First-principles data

## Si3GeSn2 (Imm2, #44)
r2SCAN results
volume: 25 Å³/atom

## rock-salt scandium antimonide, uniaxially strained by +1% along [001]
SevenNet-0 (machine-learned potential) results
volume: 26 Å³/atom
observed: unstrained ScSb (Fm-3m): volume = 25.14 Å³/atom (diffraction)

## AlGaIn2S6 (R3, #146), ordered R3 structure with 12% unlike-atom pairs
PBEsol results
volume: 20 Å³/atom

## Ga3InSe2S2 (P3m1, #156), uniaxially strained by -1.5% along [1-100]
r²SCAN+D4 results
volume: 24 Å³/atom

## NbW2Si6 (Fmmm), -2% uniaxial strain along [001]
CHGNet 0.3.0 (machine-learned potential) results
volume: 14 Å³/atom

## YGdN2 (P-6m2, #187), at 10 gigapascals
PBEsol results
volume: 16 Å³/atom

## MgCaNH (I41md, #109), -0.75% (100) biaxial strain
PBE results
volume: 13 Å³/atom

## PtCoOSe (R3m), -3.6% biaxial strain in the (10-10) plane
PBE results
volume: 14 Å³/atom

## Hf2CaSrO6 (Fm-3m, #225)
MACE-MPA-0 (machine-learned potential) results
volume: 14 Å³/atom

## ZrAl2BaO6 (P4/mmm, #123)
MACE-MPA-0+D3(BJ) (machine-learned potential) results
volume: 11 Å³/atom

## Y3AgS3TeSe (P-6, #174)
PET-OMAD-S (machine-learned potential) results
volume: 36 Å³/atom

## NbTa3 (Fm-3m, #225)
SevenNet-l3i5 (machine-learned potential) results
volume: 18 Å³/atom

## ZnCd6SeTe6 (Cm, #8)
PET-OMAD-S (machine-learned potential) results
volume: 32 Å³/atom

## Cr2ThB6 (Immm, #71)
r2SCAN results
volume: 9 Å³/atom
observed: volume = 9.67 Å³/atom (diffraction)

## MnP-type CrP (Pnma), -3% biaxial strain in the (100) plane
PBE results
volume: 12 Å³/atom
observed: unstrained CrP (Pnma): volume = 12.47 Å³/atom (diffraction)

## anti-La2O3-type Mg3Sb2
PBE results
volume: 27 Å³/atom
observed: volume = 26.18 Å³/atom (diffraction)

## Al5Ga3As8 (P3m1, #156)
GFN1-xTB (tight binding) results
volume: 23 Å³/atom

## Zn2CdMgS4 (P3m1, #156), uniaxially strained by -1.5% along [0001]
PBEsol results
volume: 21 Å³/atom

## RbMg2AsSe (I-4m2)
BLYP results
volume: 34 Å³/atom

## SbAuNAs (R3m, #160), at 3 gigapascals
PBEsol results
volume: 20 Å³/atom

## MoSnCu6S8 (Pm, #6)
PBEsol results
volume: 18 Å³/atom

## GaAl3Ta2Sc2Si4 (C2, #5), -3% (001) biaxial strain
PET-OMat-S (machine-learned potential) results
volume: 16 Å³/atom

## fluorite titania, at 6 gigapascals
PBE results
volume: 9 Å³/atom
observed: TiO2 (P42/mnm) at ambient pressure: volume = 10.38 Å³/atom (diffraction)

## NbMoN2 (P-6m2, #187)
PET-OMat-S (machine-learned potential) results
volume: 10 Å³/atom